First-principles data

TPSS gives PdO (P63mc) an electronic density of states near the Fermi level (within about 0.2 eV) of 0.592 states/eV per atom and a mean Fermi speed of 2.963 10⁵ m/s.
PET-OMAD-S+D3(BJ) (machine-learned potential) gives In2SeS (P-3m1) (-1.5% biaxial strain in the (0001) plane) a volume of 26 Å3/atom.
PW91 predicts that a sheet of In4Se3S (+0.8% biaxial strain in its plane) (remark: doubtful) has a CBM depth below vacuum of 4.6 eV.
HSEsol predicts that a 2D sheet of ZrSSe (at the lattice parameters of SnSSe) has a CBM depth below vacuum of 5.1 eV.
DFT (PBE) gives trigonal Co2NiPt3 (P-3m1, trigonal) an electronic density of states near the Fermi level (within about 0.2 eV) of 1.529 states/eV per atom, a spin polarisation near the Fermi level of -73.84 % and a maximum atom-resolved spin moment of 1.988 μB.
DFT (PBE) predicts that rhombohedral TiVSi2 (R-3m, rhombohedral) has an electronic density of states near the Fermi level (within about 0.2 eV) of 0.709 states/eV per atom and a mean Fermi speed of 2.713 10⁵ m/s.
r2SCAN meta-GGA predicts that monoclinic Ta3NbC4 (C2/m, monoclinic) (uniaxial [010] strain of +0.8%) has a calculated band gap of 0.0 eV.
DFT-LDA predicts that monoclinic GaInAl2N4 (P2/m, monoclinic) has a volume of 10 Å3/atom.
DFT (PBE) gives orthorhombic CsKPdBr4 (Pmmm, orthorhombic) a unit-cell edge length a of 4.663 Å, a unit-cell parameter b of 7.509 Å, a unit-cell edge length c of 8.082 Å, a density ρ of 3.509 g/cm3 and a mean nearest-neighbour (NN) spacing of 2.802 Å.
DFT (PBEsol) gives L11 CoPt a unit-cell edge length a of 2.664 Å, a unit-cell edge length c of 12.74 Å, a density ρ of 16.16 g/cm3, a mean nearest-neighbour (NN) spacing of 2.622 Å, a minimum distance from Pt to its nearest neighbors of 2.622 Å and a longest Pt bond length in the first coordination shell of 2.664 Å. Measurements on CoPt (P4/mmm) find a density of 15.5 g/cm³.
DFT (PBE) predicts that monoclinic MgCdZn2Se4 (Pm, monoclinic) has a minimum distance from Zn to its nearest neighbors of 2.479 Å and a longest Zn bond length in the first coordination shell of 2.537 Å.
HSE06@PBE predicts that orthorhombic Ba2OI2 (Cmmm, orthorhombic) has a calculated band gap of 3.6 eV.
revPBE gives monoclinic HfTaNb2N4 (P2/m, monoclinic) an electronic density of states near the Fermi level (within about 0.2 eV) of 0.375 states/eV per atom.
DFT-LDA gives Mg2TiGeO6 (R3) (-3% biaxial strain in the (0001) plane) (remark: doubtful: the differences between the cells may be largely numerical noise or rounding) a harmonic average of the effective mass of holes over crystal directions of 1.253 m_e.
r2SCAN meta-GGA predicts that rock-salt cesium fluoride (Fm-3m, cubic) has a harmonic average of the effective mass of holes over crystal directions of 1.964 m_e.
DFT (PBE) gives La2RuAlO6 (I4/m) (+1% biaxial strain in the (001) plane, other dimensions held) a total magnetic moment per atom of 0.1 μB/atom.
r2SCAN meta-GGA gives Na2PbO2 (P212121) a calculated band gap of 2.6 eV.
r2SCAN meta-GGA gives cubic Au3Bi (Fm-3m, cubic) a volume of 21 Å3/atom.
MACE-MPA-0+D3(BJ) (machine-learned potential) predicts that trigonal platinum(IV) sulfide (P-3m1, trigonal) (-1.5% [11-20] uniaxial strain, lateral dimensions fixed) (remark: doubtful: it relaxed to a cell whose proportions differ from the given one's by over 8%; without LO-TO splitting) has a highest Γ-point phonon frequency of 331 cm⁻¹. When PtS2 (P-3m1) is measured, the highest zone-centre phonon is 343 cm⁻¹ (film, Raman).
DFT (PBE) gives Ni2Ti2As3F3 (R3) a formation energy of -1.2 eV atom⁻¹.
DFT (PBEsol) predicts that monoclinic Ni2CuAl5 (Pm, monoclinic) has a volume of 13 Å3/atom.
HSE06@PBE gives tetragonal HZO (P-4m2, tetragonal) (-1% isotropic strain within the (001) plane) a calculated smallest valence-to-conduction band gap at the same k-point of 6.428 eV.
DFT (PBE) predicts that tetragonal MnRuPt3Ni3 (P4mm, tetragonal) (biaxially strained by +3% in the (001) plane, cell otherwise fixed) has a total magnetic moment per atom of 1.1 μB/atom.
DFT (PBE) predicts that zircon gadolinium vanadate (+1% isotropic strain within the (110) plane) has a perpendicular strain ε⊥ along the (110) normal of -1.341 %.